Calculated properties

Within r²SCAN with HSE06 band edges, a v(O) center in orthorhombic perovskite praseodymium indate (Wyckoff position 8d at (0.2, 0.56, 0.69)) (remark: further charges may be stable; 4f levels left out) is found to have an E(2+/+) - E_VBM of 2.55 eV, an E_CBM - E(2+/+) of 1.66 eV, an E(+/0) - E_VBM of 2.69 eV and an E_CBM - E(+/0) of 1.52 eV. Nb3SBr3Cl4 (P3m1) was studied in r²SCAN+rVV10, where its shortest Nb–S distance equals 2.39 Å, its shortest Nb–Br distance equals 2.54 Å and its shortest Nb–Cl distance equals 2.56 Å. Within HSE, the (v(Ga) + H(i)) complex in IGZO (P2/m) (alloy with ordered site occupancy) (remark: the host may rearrange around v_Ga–H_i(+1); shallow levels aren't counted) is found to have a highest stable charge state of 1 e. A (100)-oriented surface of cadmium antimonide (CdSb2) (I4122) (terminated by 2 Sb over Sb, from the bulk band edges) was studied in HSE, where its valence band maximum below the vacuum level equals 5.14 eV. Within HSE, a Br(Se) center in yttrium copper selenide (YCuSe2) (C2/m) (Wyck. 4i, x/a = 0.38, y/b = 0, z/c = 0.71) is found to have an E(+/0) - E_VBM of 1.91 eV and an E_CBM - E(+/0) of 0.06 eV. Within r²SCAN, a (001)-oriented surface of Sc3HfCo4 intermetallic (Pmmm) (terminated by Sc over Co and, on the other side, terminated by ScCo over Sc) is found to have an average surface energy of 1.88 J m⁻² and a half the trace of the mean surface stress tensor (tensile positive) of 0.8 N/m. Within r²SCAN with HSE06 band edges, an O(P) center in yttrium pentaphosphide (P21/m) (4f site at (0.29, 0.53, 0.4)) is found to have an E(+/0) - E_VBM of 0.63 eV and an E_CBM - E(+/0) of 0.07 eV. Within r²SCAN+rVV10 with HSE06 band edges, As on Sn's site in chalcopyrite MgSnAs2 (I-42d) (in the growth that favours it most) is found to have an E_f(q = +1, EF = E_VBM) of 0.45 eV, an E_f(q = 0, EF = E_VBM) of 1.31 eV and an E_f(q = -1, EF = E_VBM) of 2.60 eV. Within r²SCAN with HSE06 band edges, a Ge(N) center in chalcopyrite BeGeN2 is found to have an E(0/-) - E_VBM of 2.99 eV and an E_CBM - E(0/-) of 1.47 eV. Ba vacancy in Ba5Si2N6 (P212121) (site 4a at 0.17 0.74 0.23, in equilibrium with the phases into which the crystal would decompose) was studied in r²SCAN with HSE06 band edges, where its formation energy ΔEf with the Fermi level at the center of the bandgap equals 2.19 eV. Within r²SCAN+U, the (010) surface of Mn3(BO3)2 (Pnnm) (ending in O over B, 2 O and 3 Mn) is found to have a γ_surf of 1.10 J m⁻². Within HSE, the (311) surface of VIrGe (F-43m) (ending in V over Ge, from the bulk band edges) is found to have an electron affinity (EA) of 3.82 eV. A Se(Ga) center in zinc gallium selenide (P-42m) was studied in r²SCAN with HSE06 band edges, where its ZPL energy for hole capture by the -1 charge state equals 1.27 eV, its Franck-Condon shift dFC for capture of a hole by a center of charge -1 equals 0.33 eV, its mean phonon energy ħω for hole capture at q = -1 equals 18 meV, its classical barrier ΔEb for non-radiative hole capture in the -1 charge state equals 0.66 eV, its luminescence band maximum for radiative capture of a hole by the defect with charge -1 equals 0.94 eV and its free-to-bound emission linewidth at room temperature (hole capture in charge state -1) equals 0.31 eV. Within r²SCAN, the double perovskite strontium yttrium ruthenate(010) surface (terminated by O over O and Sr) is found to have an atom-projected moment m of the Ru atoms closest to the surface of 1.36 Bohr magnetons. The (C(O) + W(In)) complex in cubic indium oxide was studied in PBE0 (remark: C_O–W_In(+5) has rearranged away from the named sites; the host may rearrange around C_O–W_In(+5); C_O–W_In(+5) may not be converged; a level of C_O–W_In may be missing), where its E(5+/3+) - E_VBM equals 1.64 eV. A F(Se) center in AgIn2PSe2 (I-4m2) was studied in r²SCAN+rVV10 with HSE06 band edges, where its E(+/0) - E_VBM equals 0.85 eV and its E_CBM - E(+/0) equals 0.01 eV. A dilute La solute in Ti7TaC8 (Fm-3m) was studied in r²SCAN (remark: it replaces Ti; with a chemical potential of -1.97 eV for the replaced atom), where its heat of solution ΔH_sol from the pure element equals 4.99 eV. Within r²SCAN+rVV10, the 6R-tantalum disulfide(0001) surface (terminated by S over Ta, S, S, Ta and S) is found to have a work function φ of 5.99 eV. Experiment gives TaS2 (P63/mmc) a work function of 5.6 eV. The (101) surface of SrSmCuS3 (Pnma) (ending in Cu over half a plane of S and S, from the bulk band edges) was studied in HSE (remark: 4f levels left out), where its electron affinity (EA) equals 4.16 eV. Within HSE, a Cl(S) center in Bi2AsS2 (C2/m) (Wyck. 4i, x/a = 0.47, y/b = 0, z/c = 0.76) is found to have an E(+/0) - E_VBM of 0.68 eV and an E_CBM - E(+/0) of 0.00 eV. A Mg(La) center in SrLaAsSe (R3m) (at the defect's most favorable μ limit) was studied in r²SCAN+rVV10 with HSE06 band edges, where its formation energy ΔEf with the Fermi level at the center of the bandgap equals 1.10 eV. Within r²SCAN+rVV10, Bi2WO4(TeO3)2 (C2/c) is found to have a depth of the monolayer conduction band minimum below the vacuum level of 2.67 eV, a monolayer thickness between outermost atomic centers of 5.34 Å, a centre-to-centre layer separation in the crystal of 6.24 Å and a shortest distance between atoms in adjacent layers of 2.75 Å. Within r²SCAN with HSE06 band edges, a v(F) center in CaCuSF (P4/nmm) (at the defect's most favorable μ limit) is found to have an E_f(q = +1, EF = E_VBM) of 0.48 eV, an E_f(q = 0, EF = E_VBM) of 2.58 eV and an E_f(q = -1, EF = E_VBM) of 5.91 eV. Sb on Te's site in GeNb2Te4 (P21/c) (site 4e at 0.06 0.01 0.38, in the growth that favours it most) was studied in r²SCAN+rVV10 with HSE06 band edges, where its formation energy ΔEf with the Fermi level at the center of the bandgap equals 0.49 eV.